Ge2LaNi4 [No. 140], (1 0 1) surface plane, 10.5 Å slab by hybrid DFT (HSE06) (remark: doubtful: it includes the strain energy of another functional's geometry) → surface energy 1.47 J/m²
KH3Cu2P2O8F2 [C2/m], neutral H vacancy (1-fold site), 36-atom cell by DFT (LDA) (remark: doubtful) → net spin moment of the cell 0.000 μB, largest spin moment on one atom 0.000 μB
Nb2PtS8Sn [No. 6], freestanding sheet, 2-layer stack by r²SCAN+rVV10 → mean distance to the nearest neighbour 2.440 Å, height between the outermost atoms 8.883 Å, mean spacing of the layers 5.726 Å
LaO4V [No. 88], neutral missing lanthanum atom (Va_La), 48-atom host supercell by DFT (PBEsol) → computed widest gap near the Fermi level 2.994 eV, computed gap between filled and empty levels 0.000 eV [measured: undoped LaO4V (monoclinic monazite, P21/c): band gap = 3.4 eV (powder, 300 K, diffuse reflectance)]
Zr3Mo3N4 [R32], V substituting for Zr, 1 in 12 by DFT (r2SCAN) → density of states within about 0.4 eV of the Fermi level 0.511 states/eV per atom
GeMn4S8 [No. 166] by BEEF-vdW → density of states within about 0.4 eV of the Fermi level 0.607 states/eV per atom, spin polarisation near the Fermi level -22.92 %, largest spin moment on one atom 3.993 μB
Cu2NiRh [No. 119], (1 0 0) surface plane, 5.5 Å slab by hybrid DFT (HSE06) (remark: doubtful) → work function 4.34 eV
GeLa8S3Se4 [No. 166], neutral missing selenium atom (V_Se) (site 1 of 2), 32-site supercell, all Δμ = 0 relative to the elemental phases by DFT (PBEsol) → formation energy 4.23 eV
PtCu4 [I4/mmm], (101) surface, 10.8 Å film by DFT (r2SCAN) (remark: doubtful: the cells may differ in a second way, such as a distortion that only some of them made, so their differences needn't come from the stated change) → surface energy 1.86 J/m²
BiCoO3 [No. 62] by hybrid DFT (HSE06) → computed smallest direct gap 1.872 eV
As4Hf2Ni2Pd2Zr [No. 42] by r²SCAN+rVV10 → volume 18.5 Å³ per atom
Fe2S3Tl [No. 63], neutral missing sulfur atom (V_S) (4-fold site), 24-atom host supercell by DFT (PBEsol) (remark: doubtful) → density of states within about 0.4 eV of the Fermi level 0.536 states/eV per atom, spin polarisation near the Fermi level -0.37 %, largest spin moment on one atom 1.839 μB
AgF6Na2Tl [No. 146], neutral thallium-on-sodium antisite (Tl_Na) (site 2 of 2), 30-atom host supercell by hybrid DFT (HSE06) (remark: doubtful) → computed widest gap near the Fermi level 3.152 eV
K2PdS2 [Pbam], (100) surface, 10.2 Å film by EV93 → ionization potential 3.29 eV
AuBa2Ge3In4 [No. 21], gallium atom occupying a germanium lattice site (Ga_Ge) (4-fold site), sublattice concentration 1/9 by r²SCAN+SOC (remark: doubtful: it includes the strain energy of another functional's geometry) → substitution energy -0.25 eV
Al5N6Sc [No. 156] by hybrid DFT (HSE06) → lattice constant a 3.163 Å, lattice constant c 15.23 Å